First-principles data

trigonal Ga4P2AsSb in P3m1, +1.5% equibiaxial strain in (0001) by GFN1-xTB (tight binding) -> volume 24.9 Å³ per atom
monoclinic RbKCs2Se6 in Cm, with the lattice vectors of Cs2KRbTe6 by PBE0 -> calculated band gap 2.53 eV
orthorhombic SnPb2SSe2 in Imm2 by r2SCAN-L (remark: doubtful: the gap is so narrow that the bands may be inverted) -> hole mass (harmonic mean over directions) 0.102 m_e
orthorhombic ZnAgCsSe2 in Cmme by r2SCAN -> mean electron effective mass 0.28 electron masses
orthorhombic In2Cu3 in Cmce by r2SCAN -> density of states within about 0.2 eV of the Fermi level 0.302 states/eV per atom, energy relative to the P-3m1 structure 24.15 meV/atom
Ti2S3Te in P3m1 by rVV10 -> density of states within about 0.2 eV of the Fermi level 0.400 states/eV per atom
rhombohedral TiZrSe2H2Br2 in R3m, -1.5% equibiaxial strain in (0001) by evGW0@PBEsol -> calculated smallest direct gap 2.937 eV
hexagonal Al2Ta in P6422 by RPA@r2SCAN -> formation energy -0.08 eV per atom
hexagonal PbPt2Si2 in P63/mmc by BEEF-vdW -> volume 19.9 Å³ per atom
rhombohedral Cr3Se4 in R-3 by r2SCAN -> lattice constant a 9.303 Å, lattice constant c 10.63 Å, density 5.898 g/cm³, mean distance to the nearest neighbour 2.404 Å [measured: Cr3Se4 (monoclinic, NiAs-related, C2/m): density = 5.818 g/cm³ (X-ray density, X-ray diffraction)]
tetragonal Ag2CdMg3 in P4/mmm by SevenNet-0 (machine-learned potential) (remark: doubtful: it relaxed to a cell whose proportions differ from the given one's by over 8%) -> elastic constant C44 21.66 GPa, Poisson's ratio (Hill average) 0.412
orthorhombic Ga3InN2As2 in Cmm2 by PBEsol -> density of states within about 0.2 eV of the Fermi level 0.173 states/eV per atom
NbOI2 in C2/m by HSE06+D3 -> calculated smallest direct gap 1.606 eV
trigonal Pt3SSe5 in P31m by r2SCAN+D3(BJ) -> shear modulus (Hill average) 30.68 GPa, Young's modulus (Hill average) 75.17 GPa, elastic constant C11 184.6 GPa, elastic constant C12 58.52 GPa, elastic constant C13 29.23 GPa, elastic constant C33 22.22 GPa
tetragonal HgNi2Sc3 in P4/mmm by r2SCAN -> formation energy -0.49 eV per atom
orthorhombic Hf6Sc2AsP3 in Amm2, with the lattice vectors of Sc2Ti6AsP3 by PBEsol -> calculated band gap 0.00 eV
wurtzite SiGe by GFN1-xTB (tight binding) -> volume 23.2 Å³ per atom
trigonal ReMoS4 in P-3m1 by PET-OMat-S (machine-learned potential) (remark: doubtful: it includes the strain energy of another functional's geometry) -> formation energy -0.57 eV per atom
monoclinic Sn3HfO8 in C2/m by PBEsol -> hole mass (harmonic mean over directions) 1.537 m_e
orthorhombic HgMg3Se4 in Pmm2 by PBEsol -> volume 26.8 Å³ per atom
gamma-Ta2Ba4O9 in P63/m, -1.2% uniaxial deformation along [1-100] by HSE06 -> calculated smallest direct gap 5.632 eV, energy relative to the unstrained cell 0.975 meV/atom, uniaxial stress, positive in tension -1.268 GPa
MgAg2TeSe4 in Imma by r2SCAN -> longest distance from Se to its first shell of neighbours 2.887 Å
tetragonal SnFe5 in P4/mmm by r2SCAN+rVV10 -> density of states within about 0.2 eV of the Fermi level 0.585 states/eV per atom, spin polarisation near the Fermi level -44.22 %, largest spin moment on one atom 2.934 μB
trigonal Nb2SrO6 in P-31m by HSE06 -> volume 14.4 Å³ per atom [measured: Nb2SrO6 (P21/c): volume = 13.18 Å³/atom (diffraction)]
trigonal MoNb6TaC4 in P3m1 by PBEsol -> density of states within about 0.4 eV of the Fermi level 0.462 states/eV per atom
triclinic Sc2BaTe4O12 in P-1, -1.2% uniaxial deformation along [100] by HSE06 -> calculated band gap 4.73 eV
SnSc2Te4 in R-3m by rev-vdW-DF2 -> density 5.320 g/cm³, mean distance to the nearest neighbour 2.875 Å, lattice constant a 4.153 Å, lattice constant c 45.09 Å, shortest distance from Sn to another atom 2.984 Å
tetragonal Cu2Mg2Sr in I4/mmm by PET-OMat-S (machine-learned potential) (remark: without LO-TO splitting) -> highest zone-center phonon frequency 247 cm⁻¹
tetragonal Al5Cu3NiRh in P4mm, +2% equibiaxial strain in (100) by r2SCAN -> lattice constant c 14.73 Å, density 6.276 g/cm³, mean distance to the nearest neighbour 2.546 Å, shortest distance from Al to its first shell of neighbours 2.490 Å, longest distance from Al to its first shell of neighbours 3.031 Å, strain normal to the (100) plane -2.832 %
monoclinic MoP2 in C2/m, -2.4% uniaxial deformation along [001] by LDA -> calculated band gap 0.00 eV [measured: unstrained MoP2 (orthorhombic Cmc21): band gap = 0 eV (metallic, no gap)]
Hg3ZnS2Te2 in P3m1, -1.2% biaxial strain in the (0001) plane by r2SCAN -> strain normal to the (0001) plane 0.889 %
HfTiGe2O8 in Imm2, +0.75% biaxial strain in the (001) plane by HSE12s -> calculated band gap 3.84 eV